Simulation summary

Ga₃InSSe₃ (space group P3m1, No. 156), uniaxial strain ∥ [0001]: +1.5%, transverse dimensions constant
functional: PBE+D3(BJ)
⟨dNN⟩: 2.484 Å
minimum first-shell coordination distance d_min of Ga: 2.450 Å
maximum first-shell Ga–neighbour separation r_max: 2.630 Å

rutile FeF2 (space group P42/mnm)
functional: PBE
remark: doubtful: it relaxed to a cell whose proportions differ from the given one's by over 8%
maximum spin magnetic moment on a single atom: 3.512 μ_B
observed: ordered moment 4.05 μB (for Fe, at a low temperature)

Ca2ZrTiO6 (space group Pmm2)
functional: LDA
computed band-gap energy: 2.87 eV

MoP₄TaV₂ (space group P6̄m2, No. 187)
functional: PBE
a-axis lattice constant: 3.216 Å
cell length c: 25.60 Å
density ρ: 7.279 g cm⁻³
⟨dNN⟩: 2.427 Å
minimum first-shell coordination distance d_min of Mo: 2.463 Å
maximum first-shell Mo–neighbour separation r_max: 2.464 Å

Al₃NiW (space group I4mm, No. 107), at p = 2.5 GPa
functional: PBE
a-axis lattice constant: 3.117 Å
cell length c: 14.39 Å
density ρ: 7.682 g cm⁻³
⟨dNN⟩: 2.587 Å
minimum first-shell coordination distance d_min of Ni: 2.515 Å
maximum first-shell Ni–neighbour separation r_max: 3.117 Å

BiLiO₃ (space group R3̄c, No. 167)
functional: LDA
remark: without LO-TO splitting
maximum zone-center phonon frequency (no LO-TO splitting): 612 cm-1

BN₆Sc₄Y (space group P3m1, No. 156)
functional: PET-MAD-S 1.6 (machine-learned potential)
V/N: 13.7 Å³/atom

Ag₃InO₂ (space group Cmme, No. 67)
functional: LDA+U
average DOS within approximately ±0.4 eV of the Fermi level: 0.151 states/eV per atom

Ag₃In (space group P3̄m1, No. 164), (0001) in-plane biaxial strain of +1.2%
functional: LDA
lowest optical-branch frequency at the BZ center (negative for an imaginary mode): 54.78 cm-1

GePb (space group F4̄3m, No. 216)
functional: PBEsol
V/N: 31.4 Å³/atom

Al₂O₆SnSr (space group R32, No. 155)
functional: PBEsol
V/N: 10.3 Å³/atom

CGeSi₂ (space group P4̄m2, No. 115), under uniaxial strain of +1% in the [110] direction
functional: r2SCAN
a-axis lattice constant: 3.498 Å
cell length c: 9.908 Å
density ρ: 3.858 g cm⁻³
⟨dNN⟩: 2.112 Å
minimum first-shell coordination distance d_min of Ge: 2.292 Å
maximum first-shell Ge–neighbour separation r_max: 2.305 Å

Pb3SnS2Se2 (space group Pmmm), -2% uniaxial strain along [100]
functional: PET-OMAD-S (machine-learned potential)
energy difference ΔE with respect to the unstrained lattice: 1.334 meV/atom
longitudinal stress in uniaxial tension (+) or compression (−): -0.792 GPa

H₃Li₂Na (space group P3̄m1, No. 164), under uniaxial strain of -1% in the [112̄0] direction
functional: GW (G0W0@PBE)
computed smallest valence-to-conduction band gap at the same k-point: 5.867 eV

BiSbSeTe₂, ultrathin sheet, uniaxially strained in-plane by +3.2%, normal to a shortest lattice vector
functional: MACE-MPA-0 (machine-learned potential)
remark: without LO-TO splitting
maximum zone-center phonon frequency (no LO-TO splitting): 188 cm-1

GeSi₂ (space group I4̄m2, No. 119), (001) in-plane biaxial strain of +0.5%
functional: LDA
remark: without LO-TO splitting
maximum zone-center phonon frequency (no LO-TO splitting): 478 cm-1